Computed values

plutonium silicide Pu3Si2 in #127
functional: PET-OMat-S (machine-learned potential)
cell volume per atom: 22 Å³ per atom

A15 PtV3, 1.5 GPa
functional: MEAM (force field)
cell volume per atom: 14 Å³ per atom
experiment: PtV3 (Pm-3n) at ambient pressure: volume 13.95 Å³/atom (diffraction)

calcium tin magnesium selenide Ca2SnMg2Se5 in #107, lattice fixed to that of Pb2SnMg2Se5
functional: r²SCAN
computed band gap: 0.7 eV

cadmium(II) selenide in #194, starting model isostructural with NiAs
functional: r²SCAN+D3(BJ)
bulk modulus B_0: 73 GPa
experiment: CdSe (wurtzite, P63mc): bulk modulus 53.7 GPa

TiSiC2 in P63mc
functional: GGA-PBEsol
remark: doubtful
ε_∞ (isotropic average): 15.13
directionally averaged long-wavelength refractive index: 3.890

sodium scandium ruthenium hydride NaScRuH6 in #216
functional: SCAN+rVV10
computed band gap: 3.0 eV

magnesium metastannate in #155
functional: GGA-PBEsol
static relative permittivity: 11
experiment: MgSnO3 (phase not stated): static permittivity 33 (ceramic, 293 K, at 1 MHz)

MgNbCu2 in Fm-3m
functional: HSE
cell volume per atom: 15 Å³ per atom